| formula | symmetry | case | theory | remark | result | experiment |
|---|---|---|---|---|---|---|
| rhombohedral molybdenum(IV) sulfide | - | (0001)-plane biaxial strain: +0.75% | PBE+D3(BJ) | - | energy relative to the unstrained cell 1.517 meV/atom; mean in-plane stress, positive in tension 2.069 GPa | - |
| B3 zinc(II) oxide | - | (111)-plane biaxial strain: -1.5% | LDA (VWN) | - | computed band gap 0.6 eV | unstrained ZnO (zinc blende, F-43m): band gap = 3.27 eV |
| triiron carbide | Pnma | - | WC | - | magnetic moment 1.2 μB per atom | saturation moment per atom = 1.2 μB (cementite, 291 K, average per Fe atom at 18 C) |
| TaGa3 | I4/mmm | - | LDA | - | density of states within about 0.2 eV of the Fermi level 0.181 states/eV per atom | - |
| CdZnO2 | P4/mmm | - | SevenNet-l3i5 (machine-learned potential) | - | volume 12 Å³ per atom | - |
| HfSSe | - | sheet, +0.75% biaxial strain in its plane | HSEsol | - | computed smallest direct gap 2.339 eV | - |
| carborundum | P3m1 | - | PBEsol | - | static dielectric constant 11 | SiC (4H, P63mc): static permittivity = 10 (298 K, undoped) |
| sulphur | P3221 | - | PBEsol | without LO-TO splitting | highest zone-center phonon 473 cm⁻¹ | S (orthorhombic S8, Fddd): highest zone-centre phonon = 470 cm⁻¹ (powder, Raman) |
| δ-titanium dihydride | - | - | PBEsol | - | lowest optical phonon at the zone centre (negative if imaginary) 1169 cm⁻¹ | - |
| wurtzite InSb | P63mc | - | r²SCAN+rVV10 | doubtful: the gap is so narrow that the bands may be crossed or inverted | computed smallest direct gap 0.115 eV | InSb (ZnS type, F-43m): band gap = 0.17 eV (298 K) |
| BC2N | Pmm2 | - | PBE | - | longest distance from C to its first shell of neighbours 1.590 Å | - |
| h-ScN | P63/mmc | - | PET-OMAD-S (machine-learned potential) | - | volume 13 Å³ per atom | ScN (Fm-3m): volume = 11.46 Å³/atom (diffraction) |
| Nb2SrCaO6 | P4/mmm | - | PBEsol | - | volume 13 Å³ per atom | - |
| SnSiC2 | P-4m2 | -0.8% uniaxial strain along [100] | HSE06 | - | computed smallest direct gap 2.711 eV | - |
| InNaF4 | R-3m | - | LDA | - | elastic constant C33 97.03 GPa; elastic constant C44 37.40 GPa; Poisson's ratio (Hill average) 0.316; longitudinal speed of sound in a polycrystal 4.942 km/s; transverse speed of sound in a polycrystal 2.563 km/s; elastic Debye temperature 373.2 K | - |
| CoTi2Al | R3m | - | PBE | - | volume 15 Å³ per atom | - |
| InScAl2N4 | P3m1 | at 9 GPa | PBE | - | volume 12 Å³ per atom | - |
| In4GaBi5 | R3m | - | PBE | - | computed band gap 0.0 eV | - |
| antimony sulfide iodide | Pnma | - | LDA | - | electron effective mass 0.31 electron masses | - |
| Ir4GeSi3 | R3 | - | MACE-MPA-0 (machine-learned potential) | - | bulk modulus 272 GPa | - |
| MoReTe4 | P-6m2 | at 2 GPa | PBE | doubtful | largest spin moment on one atom 0.562 μB | - |
| TaHfSe4 | - | two-dimensional (2D) nanosheet, isotropic in-plane strain of +3% | PBE | - | lowest optical phonon at the zone centre (negative if imaginary) 56.20 cm⁻¹ | - |
| titanium monoaluminide | P-6m2 | -3% (0001) biaxial strain, out-of-plane dimension fixed | PBEsol | - | mean distance to the nearest neighbour 2.759 Å; shortest distance from Al to its first shell of neighbours 2.759 Å; longest distance from Al to its first shell of neighbours 2.807 Å | - |
| AsPTe3 | C2/m | - | optB88-vdW | without LO-TO splitting | highest zone-center phonon 263 cm⁻¹ | - |